InGaAl₂N₄(100) slab (I4̄, no. 82), 6.9 Å thin film by HSE06@PBE → theoretical band gap 1.12 eV
Sb₃As₄P (R3m, no. 160) by PBE → theoretical band gap 0.00 eV
Ba₆SiGeO₁₀ (I4̄2m, no. 121) by PBE → theoretical band gap 3.20 eV
zinc blende aluminum phosphide(110) slab (F4̄3m, no. 216), 9.7 Å thin film by GLLB-SC → theoretical band gap 2.13 eV [measured: bulk AlP (cubic, F-43m): band gap = 2.4 eV (298 K)]
zirconium diselenide(100) slab (Pca2₁, no. 29), 10.0 Å thin film by rSCAN → theoretical band gap 1.03 eV [measured: bulk ZrSe2 (1T, P-3m1): band gap = 1.2 eV]
FeAlF₅ (Immm, no. 71) by LDA → theoretical band gap 0.00 eV
AuSbTe₂(112̄0) slab (R3m, no. 160), 6.2 Å thin film by PBEsol → theoretical band gap 0.00 eV
SnSi₂ (I4̄m2, no. 119) by AM05 → theoretical band gap 0.26 eV
Cd₃SeTe₂(112̄0) slab (P3m1, no. 156), 6.9 Å thin film by HSE06@PBE → theoretical band gap 2.07 eV
Y₃GaAlN₅ (Cm, no. 8) by LDA → theoretical band gap 0.89 eV
MgHf2O5 (Cmcm), (010) surface, 10.4 Å film by r²SCAN → theoretical band gap 4.11 eV
tetragonal NaTaO3 (P4/mbm) by optB86b-vdW → theoretical band gap 2.28 eV [measured: NaTaO3 (perovskite): band gap = 4.0 eV (approximate value)]
tungsten disulfide (P6₃/mmc, no. 194) by HSEsol → theoretical band gap 1.38 eV [measured: band gap = 1.35 eV (2H)]
B1 aluminum nitride by LDA → theoretical band gap 4.51 eV [measured: AlN (P63mc): band gap = 6.02 eV]
tetragonal hafnium oxide(100) slab, 8.8 Å thin film by HSE06@PBE → theoretical band gap 4.86 eV [measured: bulk HfO2 (amorphous): band gap = 5.7 eV (electron energy loss spectroscopy)]
ordered Ga₀.₇₅Al₀.₂₅N(010) slab (Cm, no. 8), 8.0 Å thin film by WC → theoretical band gap 1.86 eV [measured: Ga0.75Al0.25N (alloy, amorphous): optical gap = 4.1 eV (film, from transmission cutoff near 300 nm, UV-visible transmission)]
tantalum pentoxide(010) slab (Cmmm, no. 65), 12.9 Å thin film by PBE0@PBE → theoretical band gap 3.48 eV [measured: bulk Ta2O5 (phase not stated): band gap = 4.0 eV]
PbO (Pmn21), sheet, 2 layers by r2SCAN+D3(BJ) → theoretical band gap 2.42 eV [measured: bulk PbO (phase not stated): band gap = 1.9 eV (298 K)]
TaWO4 (Pmmm) by PBEsol → theoretical band gap 0.00 eV
ordered GeSe₀.₅S₀.₅, 2D sheet by PBE → theoretical band gap 1.31 eV
FeCo₃(100) slab (P2/m, no. 10), 8.4 Å thin film by PBE → theoretical band gap 0.00 eV
ordered Ge₀.₅Si₀.₅O₂(100) slab (Cmmm, no. 65), 12.3 Å thin film by HSE06@PBE → theoretical band gap 4.46 eV
CuPt-ordered In₀.₅Al₀.₅P(112̄0) slab, 6.1 Å thin film by WC → theoretical band gap 0.58 eV [measured: In0.5Al0.5P (zincblende random alloy, F-43m): smallest direct gap = 2.6 eV (film, low-temperature optical absorption)]
tungsten dioxydibromide (Pmma, no. 51), 2D sheet, 1L by HSE06@PBE → theoretical band gap 1.87 eV
ZrGeO4, (001) film, about 11 Å thick by PBE → theoretical band gap 3.62 eV
Ge₃C(112̄0) slab (P3m1, no. 156), 3.6 Å thin film by LDA → theoretical band gap 0.00 eV
GeBiInTe₄ (R3m, no. 160), 2D sheet, 1L by HSEsol → theoretical band gap 0.35 eV
M'-YTaO4 (P2/c), (010) surface, 16.6 Å film by PBE0@PBE → theoretical band gap 6.73 eV [measured: YTaO4 (P2/c): optical gap = 5.1 eV (at an unstated temperature, from absorption and luminescence, on a powder)]
HfPtS₄ (P2/m, no. 10), 2D sheet, 3-layer by HSE06@PBE → theoretical band gap 1.50 eV
Ru2CoNiSi8 (C2/m) by MS2 → theoretical band gap 0.00 eV
Cd₆S₃Te₂Se (P31m, no. 157) by HSE03 → theoretical band gap 0.98 eV
ZnTe (P63mc) by HSE06@PBE (remark: doubtful: the k-mesh, or the interpolation on it, may be too coarse) → theoretical band gap 2.24 eV [measured: ZnTe (cubic, F-43m): band gap = 2.25 eV (300 K)]